Calculated properties

| compound | symmetry | system | theory | remark | theoretical minimum direct band gap [eV] | measured |
|---|---|---|---|---|---|---|
| ordered InP0.5As0.5 | P3m1 | - | TPSS | doubtful: the gap is so narrow that the bands may be crossed or inverted | 0.132 | - |
| InGa3B2N6 | P3m1 | - | HSE06@PBE | - | 2.052 | - |
| BeS | P42/mnm | - | HSE06@PBE | - | 4.963 | - |
| HfSnO4 | P4/mmm | - | GLLB-SC | - | 2.902 | - |
| OZn | - | +1.6% uniaxial strain along [1-100], other dimensions held | HSE06@PBE | - | 2.413 | unstrained OZn (P63mc): band gap = 3.2 eV (bulk) |
| rock-salt InN | Fm-3m | - | r²SCAN | - | 1.302 | InN (P63mc): band gap = 0.7 eV (photoluminescence) |
| O2Ti | Fd-3m | - | r²SCAN | - | 2.231 | O2Ti (anatase, I41/amd): smallest direct gap = 3.5 eV |
| ordered Ge0.125Si0.875C | P3m1 | +2% uniaxial strain along [0001] | PBE0@PBE | - | 4.996 | - |
| ordered ZnS0.75Se0.25 | Pm | - | GLLB-SC | - | 3.209 | - |
| SnGeSi6 | P-42m | +1.5% uniaxial strain along [110] | GW (G0W0@PBE) | - | 0.549 | - |
| ordered Sn0.5Ge0.5O2 | Cmmm | - | GW (G0W0@PBE) | - | 2.208 | - |
| InSScTe2 | - | 2D slab | HSEsol | - | 1.741 | - |